First-principles data

PBE+D3(BJ) gives a two-dimensional (2D) nanosheet of TlGaSeTe (space group R3m) (number of layers: 1) a ⟨d$_{NN}$⟩ of 2.670 angstrom, a thickness excluding van der Waals radii of 5.264 angstrom and a cell parameter a of 4.096 angstrom.
SCAN gives a neutral tantalum monovacancy in TaNb$_{2}$CN$_{2}$ (space group P3m1) (24-atom cell, chemical potentials of the pure elements) (remark: doubtful: it includes the strain energy of another functional's geometry) a formation energy of 4.06 eV.
DFT (LDA) gives an antimony substitutional on silicon in β-silicon nitride (space group P6$_{3}$/m) (sublattice concentration 1/12) (remark: doubtful) a total spin moment m$_{s}$ of the cell of 0.333 Bohr magnetons and a maximum local spin moment of 0.155 Bohr magnetons.
DFT-PBE gives WReB (space group Fmmm) a mean atomic volume of 12.0 Å³ per atom.
DFT (LDA) gives a sheet of MoTe4Br (space group P-1) (2 layers) an E$_{vac}$ − E$_{CBM}$ of 4.09 eV.
DFT (LDA) predicts that a substitutional tin atom in fcc aluminum (sublattice concentration 1/27) has an electronic density of states near the Fermi level (within about 0.4 eV) of 0.448 states/eV per atom.
PBEsol+D3 predicts that a (100)-oriented surface of GeSiO$_{4}$ (space group P$\bar{4}$2$_{1}$m) (4.3 Å slab) has a theoretical E$_{g}$^dir of 3.233 eV.
DFT-r2SCAN predicts that the (110) surface of Na2Mg2SbAs (space group Pmma) (9.0 Å film) has an E$_{vac}$ − E$_{CBM}$ of 2.84 eV.
DFT-PBE predicts that a (11$\bar{2}$0)-oriented film of TiTaC (approximately 9 Å thick, with Al on the outermost Ta sites) has an electronic density of states near the Fermi level (within about 0.2 eV) of 0.580 states/eV per atom.
DFT-PBE predicts that a neutral silicon-on-germanium antisite in Si$_{2}$GeSn (space group P3m1) (36 atoms/cell) has an average displacement of first-nearest-neighbor atoms away from the defect site of -0.045 angstrom and a maximum host-atom displacement Δr$_{max}$ of 0.046 angstrom.
DFT (LDA) predicts that the (11-20) surface of Ti4CN3 (space group R-3m) (4.5 Å film) has a work function φ of 3.88 eV.
HSE06@PBE predicts that the (110) surface of AgInTe2 (space group I-42d) (9.1 Å film) has an E$_{vac}$ − E$_{VBM}$ of 5.66 eV.
PW91 gives a (001)-oriented surface of B1 magnesium oxide (8.4 Å slab) a surface energy σ of 0.90 J/m2. Experiment gives the (001) surface of MgO (Fm-3m) a surface energy of 1.2 J/m² ((001) face, extrapolated to 0 K, cleavage or contact angle).
PBE+D3(BJ) predicts that a sheet of 3R-MoS2 (space group R3m) (3 layers) has a cleavage energy E$_{cl}$ of 0.55 J/m2.
PET-OMat-S (machine-learned potential) gives AuSn$_{2}$Sb$_{2}$ (space group Aea2) a mean atomic volume of 26.8 Å³ per atom.
DFT-PBEsol predicts that a substitutional iron atom in face-centered cubic gold (sublattice concentration 1/27) (remark: doubtful) has a substitution energy of 0.71 eV.
DFT-PBEsol gives MgCd$_{2}$Zn$_{5}$O$_{8}$ (space group P3m1) a cell parameter a of 3.301 angstrom and a c of 21.65 angstrom.
DFT-PBE predicts that KNaTaNbO$_{6}$ (space group F$\bar{4}$3m) (remark: doubtful) has a directionally averaged hole effective mass (harmonic mean) of 1.579 mₑ.
vdW-DF-cx predicts that a (010)-oriented surface of CsGaSe$_{3}$ (space group P2$_{1}$/c) (12.8 Å slab) has a theoretical E$_{g}$^dir of 2.019 eV. Experimentally, bulk CsGaSe3 (monoclinic, one-dimensional chains with diselenide units, P21/c) has a band gap of 2.17 eV (powder, UV/vis diffuse reflectance).
DFT (LDA) gives the (010) surface of Ta2O5 (space group Pmmn) (19.5 Å film) an E$_{vac}$ − E$_{CBM}$ of 4.96 eV. In experiments on Ta2O5 (phase not stated), the electron affinity is 3.3 eV.
DFT-PBEsol predicts that a selenium substitutional on phosphorus in Ga$_{4}$PAs$_{2}$Sb (space group P3m1) (sublattice concentration 1/4) has a cell parameter a of 4.074 angstrom, a c of 13.26 angstrom, a mean dopant-site bond length (CN = 4) of 2.601 angstrom and a volume change per atom of 1.431 %.
DFT-r2SCAN predicts that a (110)-oriented surface of MnCoPd$_{2}$ (space group Pmmm) (4.4 Å slab) (remark: doubtful: it includes the strain energy of another functional's geometry) has a surface energy σ of 1.50 J/m2.
PBEsol+D3(BJ) gives a two-dimensional (2D) nanosheet of indium monosulfide (InS) (space group P6$_{3}$/mmc) (number of layers: 1) an E$_{vac}$ − E$_{VBM}$ of 6.30 eV.
PBE+D3(BJ) gives hexagonal close-packed magnesium an electronic density of states near the Fermi level (within about 0.4 eV) of 0.313 states/eV per atom.